First-principles data

Crystal & Symmetry & System & Functional & Remark & Ionization potential [eV] & experiment \\
\hline
Hf1 S4 Zr1 & C2/m & atomically thin sheet, 1L & r²SCAN+rVV10 & - & 6.69 & - \\
Y2ScGaN4 & R3m & (11-20) surface, 4.9 Å film & r²SCAN+rVV10 & - & 3.41 & - \\
SiGe & Pnma & (001) surface, 10.3 Å film, hydrogen-capped & HSEsol & - & 4.83 & - \\
caesium cadmium bromide(10-10) surface & P6$_3$/mmc & 19.8 Å thin film & HSE06@PBE & - & 6.53 & - \\
Mo1 Te4 W1 & Cm & atomically thin sheet, thickness of 2 layers & DFT-PBEsol & doubtful & 4.78 & - \\
NaLaOSe & R3m & (11-20) surface, 12.0 Å film & DFT-PBE & - & 4.13 & - \\
chalcopyrite magnesium germanium phosphide(110) surface & - & 8.2 Å thin film & SCAN & - & 5.65 & - \\
Ge2 O6 Ti1(001) surface & C2 & 11.6 Å thin film & DFT (LDA) & - & 8.59 & - \\
SnZnTe2 & R3m & sheet, 1 layer & PBE+D3(BJ) & doubtful & 5.60 & - \\
barium hydride chloride & - & slab cut parallel to the (100) plane, approx. thickness 9 Å, Sr instead of the outermost Ba & DFT-PBEsol & - & 5.54 & - \\
germanium monosulfide & - & neutral Ge-on-S antisite in a sheet, supercell size: 32 atoms & DFT-PBE & - & 4.91 & - \\
Pt1 S2 Se2 Zr1 & - & I incorporated on the S sublattice (next to 1 Pt and 2 Zr) in a sheet, x_I = 25% & DFT-r2SCAN & doubtful & 5.42 & - \\
Si3C5 & - & sheet & DFT-PBEsol & - & 4.99 & - \\
Be1 S2 Sn1 & Cm & atomically thin sheet, thickness of 4 layers & HSE06@PBE & doubtful & 6.44 & - \\
B4 zinc(II) oxide(10-10) surface & - & 5.6 Å thin film & RPBE+D3 & - & 5.61 & ionisation energy = 7.82 eV ((10-10) face) \\
GaAl2As3 & Imm2 & (010) surface, 6.0 Å film & DFT-r2SCAN & - & 5.41 & - \\
Ge3 Si2 Sn1(100) surface & Pmn2$_1$ & film thickness: 8.1 Å, termination: H & LAK & - & 4.76 & - \\
Al1 In1 N5 Sc2 Y1(010) surface & Imm2 & 4.6 Å thin film & DFT-r2SCAN & - & 3.85 & - \\
cuprous chloride & P4$_2$/ncm & atomically thin sheet, thickness of 4 layers & PBE+D3(BJ) & - & 5.77 & - \\
magnesium metatitanate & - & atomically thin sheet & DFT-HSE06 & - & 6.23 & - \\
rutile germania(110) surface & P4$_2$/mnm & 15.9 Å thin film & DFT-PBE & - & 7.78 & - \\
In3 S1 Te2 & - & atomically thin sheet & DFT-PBEsol & doubtful & 5.46 & - \\
orthorhombic lithium magnesium nitride(001) surface & - & 12.5 Å thin film & DFT-PBE & - & 2.83 & - \\
chalcopyrite silver aluminium selenide(110) surface & - & 6.4 Å thin film & DFT-r2SCAN & - & 6.10 & - \\
sinoite (disilicon dinitride oxide) & - & (010) slab, 11.0 Å thin film & HSE06@PBE & - & 7.48 & - \\
Br6 Ge1 Zn1 & R3 & atomically thin sheet, thickness of 2 layers & PBE+D3(BJ) & doubtful: the reference from which the result counts may be unsound & 6.90 & - \\
MgIn2Se4 & R-3m & sheet, 2 layers & DFT (LDA) & - & 5.52 & - \\
orthorhombic perovskite barium cerate(001) surface & Pnma & 12.4 Å thin film & r²SCAN+D4 & - & 5.32 & - \\
Br1 Cl4 Cs2 I1 Ti1(100) surface & I4mm & 11.1 Å thin film & DFT-r2SCAN & - & 6.40 & - \\
Ge3 Se4 Sn1 & P2$_1$/m & atomically thin sheet, 1L & rev-vdW-DF2 & doubtful & 4.56 & - \\
tetragonal silicon disulfide(110) surface & - & 14.0 Å thin film & DFT-PBE & - & 6.78 & - \\
Cr2 Ge1 Sn1 Te6 & - & atomically thin sheet & DFT-HSE06 & doubtful & 5.26 & - \\